Calculated properties

- Mg4TiSiO8 (P3m1): SevenNet-l3i5 (machine-learned potential) shear modulus (Hill average) 48.73 GPa, Young's modulus (Hill average) 126.5 GPa, elastic constant C11 146.1 GPa, elastic constant C12 69.76 GPa, elastic constant C13 63.23 GPa, elastic constant C33 291.1 GPa
- Hg3S2Te (I4/mmm): MACE-MPA-0 (machine-learned potential) shear modulus (Hill average) 17.60 GPa, Young's modulus (Hill average) 47.72 GPa, elastic constant C11 75.72 GPa, elastic constant C12 41.95 GPa, elastic constant C13 41.74 GPa, elastic constant C33 96.25 GPa
- Al2CuO2S2 (Imma): SevenNet-l3i5 (machine-learned potential) shear modulus (Hill average) 41.96 GPa, Young's modulus (Hill average) 110.6 GPa
- AlIn2N4Sc (P3m1): PET-MAD-S 1.6 (machine-learned potential) shear modulus (Hill average) 59.97 GPa, Young's modulus (Hill average) 158.9 GPa, elastic constant C11 235.0 GPa, elastic constant C12 109.3 GPa, elastic constant C13 107.5 GPa, elastic constant C33 239.0 GPa
- Zn4SSeTe2 (P3m1): PET-OMat-S (machine-learned potential) shear modulus (Hill average) 23.51 GPa, Young's modulus (Hill average) 60.97 GPa, elastic constant C11 82.09 GPa, elastic constant C12 37.25 GPa, elastic constant C13 27.65 GPa, elastic constant C33 100.0 GPa
- Co2Fe2Ni3Pt (Pmm2): SevenNet-0 (machine-learned potential) shear modulus (Hill average) 48.96 GPa, Young's modulus (Hill average) 134.8 GPa, Poisson's ratio (Hill average) 0.376, longitudinal speed of sound in a polycrystal 4.807 km/s, transverse speed of sound in a polycrystal 2.140 km/s, elastic Debye temperature 317.0 K
- FMgNZn (P-6m2): SevenNet-0 (machine-learned potential) shear modulus (Hill average) 39.77 GPa, Young's modulus (Hill average) 106.8 GPa, elastic constant C11 180.7 GPa, elastic constant C12 122.4 GPa, elastic constant C13 71.64 GPa, elastic constant C33 150.5 GPa
- CaMgS2 (Imma): PET-MAD-S 1.6 (machine-learned potential) shear modulus (Hill average) 45.09 GPa, Young's modulus (Hill average) 111.0 GPa, highest zone-centre vibration of the computed cell 322.9 cm⁻¹, energy relative to the R-3m order 26.91 meV/atom, Poisson's ratio (Hill average) 0.231, longitudinal speed of sound in a polycrystal 7.026 km/s
- CoGaMn2N (P4/mmm): PET-OMat-S (machine-learned potential) shear modulus (Hill average) 77.38 GPa, Young's modulus (Hill average) 202.8 GPa, elastic constant C11 318.2 GPa, elastic constant C12 136.2 GPa, elastic constant C13 102.6 GPa, elastic constant C33 291.3 GPa
- C6MoTa5 (Cmmm): MACE-MPA-0 (machine-learned potential) shear modulus (Hill average) 210.4 GPa, Young's modulus (Hill average) 533.7 GPa
- Co4NiRh (P3m1): PET-OMat-S (machine-learned potential) shear modulus (Hill average) 103.1 GPa, Young's modulus (Hill average) 259.9 GPa, elastic constant C11 352.2 GPa, elastic constant C12 112.8 GPa, elastic constant C13 83.03 GPa, elastic constant C33 366.8 GPa
- Hf2Nb2MoC5 (R-3m): MACE-MPA-0 (machine-learned potential) shear modulus (Hill average) 175.6 GPa, Young's modulus (Hill average) 440.9 GPa, elastic constant C11 510.1 GPa, elastic constant C12 173.4 GPa, elastic constant C13 206.3 GPa, elastic constant C33 518.4 GPa
- InN2Sc (Fd-3m): MACE-MPA-0+D3(BJ) (machine-learned potential) shear modulus (Hill average) 113.6 GPa, Young's modulus (Hill average) 283.1 GPa, highest zone-centre vibration of the computed cell 548.0 cm⁻¹, energy relative to the R-3m order -5.808 meV/atom, Poisson's ratio (Hill average) 0.247, longitudinal speed of sound in a polycrystal 7.168 km/s
- N2OZr2 (I4/mmm): MACE-MPA-0 (machine-learned potential) shear modulus (Hill average) 19.42 GPa, Young's modulus (Hill average) 55.51 GPa, highest zone-centre vibration of the computed cell 735.6 cm⁻¹, Poisson's ratio (Hill average) 0.429, longitudinal speed of sound in a polycrystal 6.173 km/s, transverse speed of sound in a polycrystal 2.172 km/s
- AlAsBSb (Pmm2): PBE shear modulus (Hill average) 47.98 GPa, Young's modulus (Hill average) 118.5 GPa
- LuO4Ta (P2_1): PBEsol shear modulus (Hill average) 92.00 GPa, Young's modulus (Hill average) 235.8 GPa, Poisson's ratio (Hill average) 0.281, longitudinal speed of sound in a polycrystal 5.461 km/s, transverse speed of sound in a polycrystal 3.012 km/s
- Mg3Cd (Pm-3m), on the lattice of Mg3Tm: CHGNet 0.3.0 (machine-learned potential) shear modulus (Hill average) 6.35 GPa, Young's modulus (Hill average) 17.41 GPa, elastic constant C11 28.53 GPa, elastic constant C12 19.45 GPa, elastic constant C44 7.94 GPa, Poisson's ratio (Hill average) 0.371
- AlB2-type B2Nb: PET-MAD-S 1.6 (machine-learned potential) shear modulus (Hill average) 161.5 GPa, Young's modulus (Hill average) 381.0 GPa, elastic constant C11 430.4 GPa, elastic constant C12 72.87 GPa, elastic constant C13 127.6 GPa, elastic constant C33 282.4 GPa; vs experiment: Young's modulus = 630 GPa
- As2K4Zn (R-3m): revPBE shear modulus (Hill average) 7.91 GPa, Young's modulus (Hill average) 20.63 GPa, elastic constant C11 31.29 GPa, elastic constant C12 11.43 GPa, elastic constant C13 7.91 GPa
- cubic perovskite CdCsF3 (Pm-3m): PBEsol shear modulus (Hill average) 26.69 GPa, Young's modulus (Hill average) 70.36 GPa, elastic constant C11 113.5 GPa, elastic constant C12 39.99 GPa, elastic constant C44 21.50 GPa; vs experiment: shear modulus = 28.5 GPa (single crystal), C11 = 107.8 GPa (elastic wave velocities), C12 = 40.5 GPa (elastic wave velocities), C44 = 25 GPa (elastic wave velocities)
- O6SiSnZn2 (R3): rigid-ion Morse (force field) shear modulus (Hill average) 67.75 GPa, Young's modulus (Hill average) 177.9 GPa, elastic constant C11 325.5 GPa, elastic constant C12 140.5 GPa, elastic constant C13 67.74 GPa, elastic constant C33 255.7 GPa
- InSb, at the lattice parameters of GaSb: PET-OMat-S+D3(BJ) (machine-learned potential) shear modulus (Hill average) 6.12 GPa, Young's modulus (Hill average) 18.01 GPa, elastic constant C11 106.7 GPa, elastic constant C12 103.0 GPa, elastic constant C44 12.92 GPa, Poisson's ratio (Hill average) 0.471; vs experiment: unstrained InSb (F-43m): shear modulus = 23 GPa (isotropic average); unstrained InSb (ZnS type, F-43m): C12 = 36.7 GPa (single crystal, adiabatic), C44 = 30.2 GPa (single crystal, adiabatic); unstrained InSb (sphalerite, F-43m): Poisson's ratio = 0.27; unstrained InSb (zincblende, F-43m): Young's modulus = 61.9 GPa (isotropic polycrystal average), C11 = 67.2 GPa (298 K)
- CsKTe (F-43m), on the lattice of CsKSe: PBEsol shear modulus (Hill average) 2.70 GPa, Young's modulus (Hill average) 7.81 GPa, elastic constant C11 31.41 GPa, elastic constant C12 23.01 GPa, elastic constant C44 1.99 GPa
- CoFeNi2 (Pmmm): MEAM (force field) (remark: not the ground state) shear modulus (Hill average) 87.24 GPa, Young's modulus (Hill average) 227.7 GPa, highest zone-centre vibration of the computed cell 292.1 cm⁻¹